First-principles data

Li2MgGeO4 in C2221 was studied in HSE06, where its computed electronic band gap equals 5.74 eV. In experiments on Li2MgGeO4 (orthorhombic Pmn2_1, Pmn21), the band gap is 5.47 eV (powder, 300 K, diffuse reflectance spectroscopy).